First-principles data

r2SCAN+D4 gives LaTaON2 (lanthanum tantalum oxynitride) [Ima2, No. 46] a ΔE_f of -2.30 eV atom⁻¹.
HSEsol gives Tl2TeS2 [Cmc21, No. 36] a volume of 28.0 Å^3/atom.
a fit to the RPA's screening (on r2SCAN's bands) gives Ca3(CN2)Te2 [C2/m, No. 12] a screening parameter of 1.23 Å⁻¹.
r2SCAN+rVV10 predicts that Rb2TiTaTe6 [P2/c, No. 13] has a net magnetization of 0.00 μB/atom.
DFT-r2SCAN gives Sc2Pt2Ga [Immm, No. 71] a net magnetization of 0.00 μB/atom.
r2SCAN+rVV10 predicts that Rb2RuBr4F2 [I4/mmm, No. 139] has a volume of 28.0 Å^3/atom.
DFT-r2SCAN gives W2MoReB4 [Pmm2] a net magnetization of 0.00 μB/atom.
DFT-r2SCAN predicts that Ni2ZnAl [Fm-3m] has a density of 7.47 g/cm3, a decomposition energy ΔE_d (compound minus competing phases) of 5 meV atom⁻¹, an E_coh per atom of 4.05 eV atom⁻¹ and a density of states at the Fermi energy of 0.50 per eV per atom.
DFT-r2SCAN predicts that YPd5Al2 [I4/mmm, No. 139] has a bulk modulus of 148 GPa.
DFT-PBE predicts that MnCoGe [P4/nmm, No. 129] has a largest atomic magnetic moment of 3.26 Bohr magnetons, a magnetization of 0.00 T, an absolute DOS spin polarization at E_F of 0.0 % and an E(lowest non-FM order) − E(FM) of -21 meV per magnetic atom. Experiment gives MnCoGe (Pnma) a saturation moment per atom of 1.387 μB (polycrystal, 5 K, SQUID magnetometry). Experiment gives MnCoGe (hexagonal Ni2In-type, P63/mmc) an ordered moment of 2.4 μB (for Mn, NMR).
DFT-r2SCAN predicts that ScAlSi [I4/mmm] has a net magnetization of 0.00 μB/atom.
PBEsol+U+V gives CsNiO2 [C2/c, No. 15] (element: Ni) a mean linear-response U of 8.94 eV, an average metal–ligand intersite Hubbard V from linear response of 1.22 eV and a d character of the VBM (PBEsol+U+V) of 5 %.
DFT-r2SCAN predicts that LiCuSbO4 [Imma, No. 74] has a ΔE_f of -1.50 eV atom⁻¹.
evGW0 from r2SCAN predicts that B2 rubidium chloride has an E_g^dir (evGW₀) of 8.75 eV. As measured, RbCl (rocksalt, Fm-3m) has a band gap of 8.2 eV (80 K, direct, Γ15(3/2)-Γ1 interband threshold, optical absorption).
G₀W₀@r2SCAN, before the exciton predicts that Na3MgNbO5 [C2/m] has a calculated fundamental gap from G0W0 without electron–hole interaction of 6.03 eV.
DFT-r2SCAN gives ordered Sr1.25Ca0.75Si [Pm, No. 6] a net magnetization of 0.00 μB/atom.
r2SCAN+rVV10 predicts that Bi2CuO4 [P4/ncc] has a calculated direct band gap of 1.36 eV.
r2SCAN+rVV10 predicts that Gd8O8Br3 [C2/m] has a largest atomic magnetic moment of 6.94 Bohr magnetons and an E(lowest non-FM order) − E(FM) of -3 meV per magnetic atom.
r2SCAN+rVV10 predicts that U3BiN [Pm-3m] has a calculated energy band gap of 0.00 eV.
DFT-PBE predicts that Ta6Cu4Al3 [C2/m] has a net magnetization of 0.00 μB/atom.
DFT-PBE gives Li2Ni6B [Fm-3m, No. 225] a volume of 10.8 Å^3/atom.
DFT-HSE06 predicts that Eu2CdBi2 [Cmc21, No. 36] has a calculated energy band gap of 0.00 eV.
DFT-r2SCAN gives GdNiGa4 [Cmcm] a volume of 17.0 Å^3/atom.
DFT-r2SCAN predicts that Sr2MgUO6 [P21/c, No. 14] has a ΔE_f of -3.31 eV atom⁻¹.